Computed values

In experiments on MnFe4B2P (alloy, tetragonal Cr5B3 type, I4/mcm), the saturation moment per atom is 0.9387 μB (5 K, SQUID magnetometry). Within GGA-PBE, MnFe4B2P (I4/mcm) is found to have a magnetic moment per atom of 1.06 μB/atom.
monoclinic Co2Pt2PdNi (No. 12) (biaxially strained by +1% in the (001) plane, cell otherwise fixed) was studied in WC, where its magnetic moment per atom equals 0.94 μB/atom.